Calculated properties

Crystal; Space group; Case; lab value; Method; V/N [Å3/atom]
Cd6LaY; P4/mmm; superlattice period 1 + 1; -; PET-OMAD-S (machine-learned potential); 23.3
AsBiGa2; P-4m2; -; -; r²SCAN+D3(BJ); 26.7
Co2CuMo4Ni; Pmm2; superlattice period 1 + 1; -; r²SCAN; 12.9
NiPtSc3Ti; P4/mmm; superlattice period 1 + 1; -; MACE-MPA-0 (machine-learned potential); 18.0
BaGe2InPt; I4mm; -; -; HISS; 23.2
Cu2Ni2RhTi; Imm2; superlattice period 1 + 1; -; SOGGA; 11.9
Cu2LaO6Pr; R32; superlattice period 1 + 1; -; SevenNet-l3i5 (machine-learned potential); 11.7
Au2Ir3; R-3m; -; -; GGA-PBEsol; 15.2
CuAgSc2S4; P2221; 2 + 2 superlattice; -; GGA-PBEsol; 21.7
Mo4Ta; I4/m; -; -; SG4; 15.8
BaH2Mg2P2Sr; P3m1; superlattice period 1 + 1; -; r²SCAN; 20.2
IrTi; P4/mmm; -; volume 15.21 Å³/atom (diffraction); optB88-vdW; 15.0